Calculated properties

PBEsol+U+SOC run on EuNiGe3 (space group I4mm) finished: magnetic moment per atom = 1.38 μB/atom; vs observed: saturation moment per atom = 1.4 μB (BaNiSn3-type tetragonal, single crystal, in a saturating field, 1.8 K, single-crystal magnetisation)
r2SCAN+D3(BJ)-ATM+SOC run on tetragonal ordered TaGe0.5Si1.5 (space group P4/nmm, #129) finished: electronic density of states near the Fermi level (within about 0.4 eV) = 0.256 states/eV per atom
LDA run on cubic Ni4N (space group Pm-3m, #221), -2.4% biaxial strain in the (001) plane finished: electronic density of states near the Fermi level (within about 0.2 eV) = 1.571 states/eV per atom, spin polarization ratio near the Fermi energy = -26.53 %, largest atomic spin magnetic moment = 0.509 μ_B, strain-induced change in total energy = 18.85 meV atom⁻¹, mean biaxial stress (tension positive) = -13.46 GPa
HSE06 run on wurtzite CdSe (space group P63mc), -2% biaxial strain in the (10-10) plane finished: lattice constant c = 6.946 angstrom, density ρ = 5.584 g/cm^3, average nearest-neighbor distance ⟨d_NN⟩ = 2.643 angstrom, d_min(Cd–first shell) = 2.643 angstrom, maximum first-shell bond length around cadmium = 2.653 angstrom, lattice strain perpendicular to the (10-10) planes = 2.147 %; vs observed: unstrained CdSe (P63mc): a = 4.299, c = 7.015 Å (300 K); unstrained CdSe (hexagonal, P63mc): density = 5.655 g/cm³ (single crystal, 298 K)